Simulation summary

SrZnAsF [R-3m] by HSE06 hybrid DFT => calculated Eg 1.66 eV
SrTi3O7 [C2/c, no. 15] by r2SCAN meta-GGA => calculated Eg 2.87 eV
SiS2 (silicon(IV) sulfide) [I4_1/acd, no. 142] by HSE06 hybrid DFT => calculated Eg 3.64 eV
Zn2GeTe4 [I-4, no. 82] by r²SCANh => calculated Eg 1.18 eV
GaOCl (gallium oxide chloride) [Pca2_1, no. 29] by HSE06 hybrid DFT => calculated Eg 4.18 eV
W4H(N2)(N3)23 [P1, no. 1] by HSE06+D3 => calculated Eg 2.62 eV
SbB4As3O16 [P-4, no. 81] by an optimally tuned hybrid with spin-orbit coupling => calculated Eg 7.27 eV
Cu2TiMo3Se8 [R-3m, no. 166] by HSE06 hybrid DFT => calculated Eg 0.94 eV
ZrOSe [P2_13, no. 198] by HSE06 hybrid DFT => calculated Eg 2.93 eV
ScGaTe3 [Cmc2_1, no. 36] by r2SCAN meta-GGA => calculated Eg 0.59 eV
Zr5Cd4SnB8 [R3m, no. 160] by r2SCAN meta-GGA => calculated Eg 0.00 eV
Ca5Al6V4O24 [I4_122, no. 98] by HSE06 hybrid DFT => calculated Eg 3.43 eV
RbScTe2 [P-3m1] by HSE06 hybrid DFT => calculated Eg 1.63 eV
TlAuS2 [P42_12, no. 90] by HSE06 hybrid DFT => calculated Eg 0.78 eV
CrVO4 (chromium orthovanadate) [Cmmm, no. 65] by r2SCAN meta-GGA => calculated Eg 0.00 eV; vs lab value: CrVO4 (Cmcm): optical gap 2.62 eV (from a Tauc plot for direct transitions, at room temperature, by optical absorption, on a pressed polycrystalline pellet)
PdCu2Be6 [I4/mmm, no. 139] by r²SCAN+rVV10 => calculated Eg 0.00 eV
wurtzite zinc(II) sulfide [P6_3mc, no. 186] by r²SCANh => calculated Eg 3.45 eV; vs lab value: band gap 3.91 eV (2H, 2 K, gap at Gamma)
Li2SbAsO6 [R3, no. 146] by HSE06 hybrid DFT => calculated Eg 5.26 eV
ZnGe2S3 [Imm2, no. 44] by HSE06 hybrid DFT => calculated Eg 2.37 eV
Ra2RuH6 [Fm-3m, no. 225] by HSE06 hybrid DFT => calculated Eg 3.13 eV
Bi12HfO20 [R3, no. 146] by HSE06 hybrid DFT => calculated Eg 3.50 eV
Ba2PbO3 [P2_13, no. 198] by HSE06 hybrid DFT => calculated Eg 3.82 eV
Mo4Cr4Re4Si23 [C2] by HSE06 hybrid DFT => calculated Eg 0.84 eV
Rb2BaAu4 [Immm, no. 71] by r2SCAN meta-GGA => calculated Eg 0.00 eV